Calculated properties

formula  space group  case  functional  remark  E_vac − E_F [eV]  experimental value
delta-titanium mononitride  -  (110) surface, 4.5-Å-thick slab  DFT-PBE  -  3.20  TiN (Fm-3m): work function 4.5 eV
C14 ScMn2  P63/mmc  (10-10) surface, 8.4 Å film  DFT-r2SCAN  doubtful  3.24  -
Ge7C  #156  (11-20) surface, 5.7-Å-thick slab  DFT-PBEsol  -  4.61  -
RhCo  #166  (10-10) surface, 3.8-Å-thick slab  DFT-PBE  -  4.72  -
W3MoTe7Se  #6  two-dimensional crystal, 1-layer  PBE+D3(BJ)  doubtful  4.32  -
Cr3S4-type tricobalt tetraselenide  -  (001) surface, 10.6-Å-thick slab  DFT (LDA)  -  5.22  -
CoNi2Al3  #164  (10-10) surface, 14.0-Å-thick slab  DFT-PBE  -  4.21  -
LaRu2P2  #139  (101) surface, 11.3-Å-thick slab  PBE+rVV10L  -  4.70  -
TiSe (titanium monoselenide)  #194  (10-10) surface, 11.6-Å-thick slab  DFT (LDA)  -  4.10  -
ZrSeTe  #156  two-dimensional crystal, 2-layer slab  optB88-vdW  doubtful  5.04  -
6R-tantalum diselenide  #160  two-dimensional crystal, 2-layer slab  DFT-r2SCAN  doubtful  5.51  TaSe2 (P63/mmc): work function 5.5 eV (film, 4 layers, in-situ ultraviolet photoemission)
Al3Sn  #139  (100) surface, 10.6-Å-thick slab  revPBE+SOC  -  4.05  -
LiZrTa  #194  (10-10) surface, 16.5-Å-thick slab  r2SCAN+D3(BJ)  -  3.40  -
β-nickel hydride  -  (001) surface, 7.4-Å-thick slab  BLYP  -  4.11  -
NbS2  P63mc  sheet, 3 layers  DFT-PBEsol  -  5.40  -
InGa3Se4  -  Hg substituting for In in a sheet, 1 in 4  DFT-PBE  doubtful  5.44  -